DFT (PBEsol) run on fluorite-type lanthanum dihydride in Fm-3m, cubic finished: room-temperature resistivity = 16.3 μΩ·cm [lab value: resistivity 30 μΩ cm (295 K)]
DFT (r2SCAN) run on rhombohedral TiMoVC2 in R3m, rhombohedral finished: room-temperature resistivity = 20.3 μΩ·cm
DFT (PBEsol) run on NiAs-type IrSn, +1.6% biaxial strain in the (0001) plane finished: room-temperature resistivity = 10.1 μΩ·cm
DFT (PBEsol) run on orthorhombic tantalum monoboride in Cmcm, orthorhombic finished: room-temperature resistivity = 8.6 μΩ·cm [lab value: resistivity 100 μΩ cm (rhombic)]
DFT (r2SCAN) run on γ-molybdenum monocarbide in P-6m2, hexagonal, at 10 GPa finished: room-temperature resistivity = 7.5 μΩ·cm [lab value: MoC (hexagonal) at ambient pressure: resistivity 50 μΩ cm]
DFT (PBEsol) run on C15 ZrZn2 in Fd-3m finished: room-temperature resistivity = 67.5 μΩ·cm
DFT (PBEsol) run on hexagonal CaPd5 in P6/mmm, hexagonal finished: room-temperature resistivity = 17.3 μΩ·cm
DFT (r2SCAN) run on tetragonal hafnium dihydride, -0.8% biaxial strain in the (001) plane finished: room-temperature resistivity = 14.8 μΩ·cm
DFT (r2SCAN) run on fluorite-type cobalt disilicide in Fm-3m, cubic, +1.5% uniaxial strain along [001], other dimensions held finished: room-temperature resistivity = 9.4 μΩ·cm [lab value: unstrained CoSi2 (fluorite, Fm-3m): resistivity 15 μΩ cm (298 K, approximate)]
DFT (r2SCAN) run on 2H-silver finished: room-temperature resistivity = 1.9 μΩ·cm [lab value: Ag (Fm-3m): resistivity 1.59 μΩ cm (DC)]
DFT (PBEsol) run on NiAs-type SnCu in P6_3/mmc, hexagonal, -1.2% biaxial strain in the (0001) plane finished: room-temperature resistivity = 5.2 μΩ·cm
DFT (PBEsol) run on hexagonal beryllium in P6_3/mmc, hexagonal, -2.4% uniaxial strain along [0001] (remark: doubtful) finished: room-temperature resistivity = 3.3 μΩ·cm [lab value: unstrained Be (P63/mmc): resistivity 4 μΩ cm (298 K, conductivity)]
DFT (PBEsol) run on EuGe2-type calcium disilicide in P-3m1, trigonal finished: room-temperature resistivity = 21.5 μΩ·cm [lab value: CaSi2 (3-layer polytype, R-3m): resistivity 33.2 μΩ cm (polycrystal, 273 K)]
DFT (r2SCAN) run on gamma-titanium aluminide finished: room-temperature resistivity = 17.1 μΩ·cm [lab value: TiAl (phase not stated): resistivity 48.5 μΩ cm (fused sample)]
DFT (r2SCAN) run on hexagonal ordered WGe0.5Si0.5 in P-6m2, hexagonal finished: room-temperature resistivity = 15.1 μΩ·cm
DFT (PBEsol) run on trigonal diniobium carbide in P-3m1, trigonal finished: room-temperature resistivity = 34.7 μΩ·cm [lab value: Nb2C (hcp, P63/mmc): resistivity 65 μΩ cm (298 K)]
DFT (PBEsol) run on tetragonal WIr2Cu in P4/mmm, tetragonal, on the lattice of WIr2Al finished: room-temperature resistivity = 14.4 μΩ·cm
DFT (r2SCAN) run on rock-salt zirconium nitride in Fm-3m, cubic finished: room-temperature resistivity = 14.6 μΩ·cm [lab value: resistivity 13.6 μΩ cm (rock-salt, bulk, approximate)]
DFT (PBEsol) run on WC-type molybdenum phosphide, +0.8% uniaxial strain along [0001] finished: room-temperature resistivity = 10.4 μΩ·cm
DFT (PBEsol) run on tetragonal RhCuAl2 in P4/mmm, tetragonal finished: room-temperature resistivity = 10.3 μΩ·cm
DFT (PBEsol) run on TaNb2 in Fd-3m, on the lattice of TaV2 finished: room-temperature resistivity = 13.4 μΩ·cm
DFT (PBEsol) run on orthorhombic W2CoB2 in Immm, orthorhombic finished: room-temperature resistivity = 17.5 μΩ·cm
DFT (r2SCAN) run on beta-LiAg in Pm-3m, cubic finished: room-temperature resistivity = 7.7 μΩ·cm
DFT (PBEsol) run on ε-ZrH2 in I4/mmm finished: room-temperature resistivity = 12.8 μΩ·cm